Calculated properties

Calculations on Ti3NbC2N2 [R-3m] with PET-OMAD-S (machine-learned potential) yield a modulus of rigidity (Hill average) of 165.8 GPa, a Hill-averaged Young's modulus of 409.4 GPa, an elastic stiffness coefficient c11 of 465.8 GPa, an elastic stiffness coefficient c12 of 138.6 GPa, an elastic stiffness coefficient c13 of 165.0 GPa and an elastic stiffness coefficient c33 of 447.6 GPa.
With RPA@PBEsol, we obtain for VAu [P21/m] (remark: doubtful: it includes the strain energy of another functional's geometry) a ΔH_f of 0.0 eV per atom.
With GW (G0W0 from r2SCAN), we obtain for SrCu2O2 [I41/amd] (+1% biaxial strain in the (110) plane) a calculated band gap E_g of 2.5 eV. As measured, SrCu2O2 (I41/amd) has a band gap of 3.2 eV (p-type).
With SevenNet-l3i5+D3(BJ) (machine-learned potential), we obtain for Hf2TeSeH2Br2 [Pm] a volume per atom of 19 Å3/atom.
Calculations on Rh3NiAl4 [P4/mmm] with DFT-PBEsol yield an elastic stiffness coefficient c33 of 257.5 GPa, an elastic stiffness coefficient c44 of 119.4 GPa, a Poisson's ratio (Voigt–Reuss–Hill average) of 0.307, a v_L (polycrystal) of 6.457 km/s, an isotropic aggregate V_S of 3.409 km/s and an elastic-constant Debye temperature T_D of 485.0 K.
With DFT (r2SCAN), we obtain for CdAuF5 [P-1] a m_h* (harmonic average over directions) of 1.922 m_0, a modulus of rigidity (Hill average) of 12.60 GPa, a Hill-averaged Young's modulus of 32.95 GPa, a Poisson's ratio (Voigt–Reuss–Hill average) of 0.307 and a v_L (polycrystal) of 2.760 km/s.
With DFT-PBEsol, we obtain for Al2Se3S2 [Cm] (uniaxial [010] strain of +2%) an electron effective mass of 0.64 m_0.
Calculations on Ti4C3As [R-3m] with DFT-PBEsol yield a calculated band gap E_g of 0.0 eV.
With DFT (LDA), we obtain for Ca5S4Se [C2/m] (under +1.5% shear between [001] and [010]) a calculated smallest direct gap of 2.631 eV.
With DFT-PBEsol, we obtain for TiFe2Al [P4/mmm] (-2.25% equibiaxial strain in (100)) a lowest zone-centre optic mode frequency (negative when imaginary) of 206.2 1/cm.
Calculations on KPbCoH6 [Cm] with r2SCANh yield a calculated band gap E_g of 2.5 eV.
With N12, we obtain for Sn5STe4 [Imm2] (+3% equibiaxial strain in (100)) a total energy per atom referenced to zero strain of 9.242 meV per atom and an average in-plane stress (tensile positive) of 1.454 GPa.
With r2SCAN+rVV10, we obtain for omega-phase titanium (under +2.4% shear between [11-20] and [1-100]) a near-Fermi-level density of states (DOS, window half-width ≈ 0.2 eV) of 0.837 states/eV per atom and a mean carrier speed at the Fermi energy of 2.172 10⁵ m/s.
With PET-OMat-S+D3(BJ) (machine-learned potential), we obtain for Ca3YNP2 [Immm] (uniaxial [001] strain of +0.75%) a total energy per atom referenced to zero strain of 0.494 meV per atom and an axial stress under uniaxial loading (tensile positive) of 0.990 GPa.
With DFT (LDA), we obtain for TiCo4Pt [F-43m] a volume per atom of 11 Å3/atom.
Calculations on α-TiPd (uniaxial [100] strain of -1.2%) with hybrid DFT (HSE06) yield a volume per atom of 15 Å3/atom. Experimentally, unstrained TiPd (Pm-3m) has a volume of 16.08 Å³/atom (diffraction).